Calculated properties

formula	space group	case	theory	remark	result	expt.
Hf3Cr2Ga6	Pmmn	-	r2SCAN	-	G 73 GPa; Young's modulus 180 GPa	-
Ti6TlSb	Pm-3	-	r2SCAN	-	frequency of the highest optical mode at q = 0 neglecting LO–TO splitting 313 cm^-1	-
AgHgSbSe2	P21/m	(100) surface	r2SCAN+rVV10	perhaps lowered by a distortion	surface formation energy 0.30 J/m^2	-
Li2MnH4	Cmmm	-	r2SCAN	-	largest local moment 3.47 Bohr magnetons; volume magnetization μ_0M 0.00 T; energy change from FM to the most stable non-FM ordering -36 meV per magnetic atom	-
Na3AlTe3	P21/c	-	diffusion Monte Carlo on cohesion (with LDA's fixed nodes)	-	diffusion Monte Carlo cohesive energy 3.02 eV/atom	-
GaF3	R-3c	-	AFQMC on cohesion (with the RPA's size correction)	-	auxiliary-field QMC cohesive energy E_coh 4.252 eV/atom; correlation share of E_coh 29 %	cohesive energy = 4.35 eV per atom (heats of formation)
C3N3F3	C2/c	-	r2SCAN+D4	-	calculated density 1.86 g/cm^3; ΔE vs. competing phases 174 meV/atom	-
LiScO2	I41/amd	(001) surface plane	r2SCAN	-	E_vac − E_VBM 5.02 eV	-
Ba3CrO5	I4/mcm	-	r2SCAN	-	calculated density 5.81 g/cm^3; ΔE vs. competing phases -9 meV/atom; atomisation energy per atom 5.43 eV/atom	-
SiNCl	Pca21	-	AFQMC on cohesion (with the RPA's size correction)	-	auxiliary-field QMC cohesive energy E_coh 5.032 eV/atom; correlation share of E_coh 35 %	-
Ba3CrN3	P63/m	-	r2SCAN	-	G 21 GPa; Young's modulus 52 GPa	-
BaSiN2	Cmce	-	r2SCAN	-	cell volume per atom 15.2 Å^3/atom	volume = 15.09 Å³/atom (150 K, diffraction)
Cu2SiS3	Cmc21	-	the RPA on formation and cohesion (on r2SCAN's orbitals)	-	cohesive energy E_coh from ACFDT-RPA 3.78 eV/atom; RPA energy of formation ΔE_f -0.579 eV/atom	-
Sc5Zr3N8	R-3m	-	r2SCAN	-	formation enthalpy -2.13 eV/atom	-
Hf5Ga3	I4/mcm	-	r2SCAN	-	formation enthalpy -0.45 eV/atom	Hf5Ga3 (P63/mcm): formation enthalpy = -360 kJ/mol (give or take 0.022, by direct synthesis calorimetry)
Hf6Co7Al16	Fm-3m	-	r2SCAN	-	bulk modulus B 144 GPa	-
SrAl2As2O7	R-3	(02-21) surface plane	r2SCAN	may be polar	surface formation energy 0.93 J/m^2	-
Mn3OF5	C2/m	double counting: fixed, bands: pbesol, kelvin: 600	PBEsol+DMFT at 600 K with a fixed double counting, paramagnetic	-	paramagnetic DMFT band gap 1.77 eV; max. long-lived local moment m_z (DMFT, PM phase) 4.91 Bohr magnetons; maximum DMFT instantaneous local moment √⟨m_z²⟩ 4.92 Bohr magnetons	-
TlTmTe2	R-3m	-	HSE06+D3	4f moments left out	magnetization M 0.00 μB per atom	-
Zr4TaAl3	I4/mcm	(321) surface	r2SCAN	-	vacuum work function 3.95 eV	-
ScNi2Si3	I4/mmm	-	r2SCAN, from the elastic constants	-	longitudinal elastic wave velocity of the polycrystalline aggregate 7.34 km/s; polycrystalline shear wave velocity v_s 4.14 km/s; Debye temperature θ_D calculated from elastic constants 567 K	-
Na2SiP2	Ibam	-	HSE06	-	theoretical band gap E_g 1.57 eV	-
Cu2GaAlTe4	I-4	(101) surface	r2SCAN	-	surface formation energy 0.41 J/m^2	-
Ti8N5	R-3m	(01-12) surface	r2SCAN	-	surface formation energy 1.83 J/m^2	-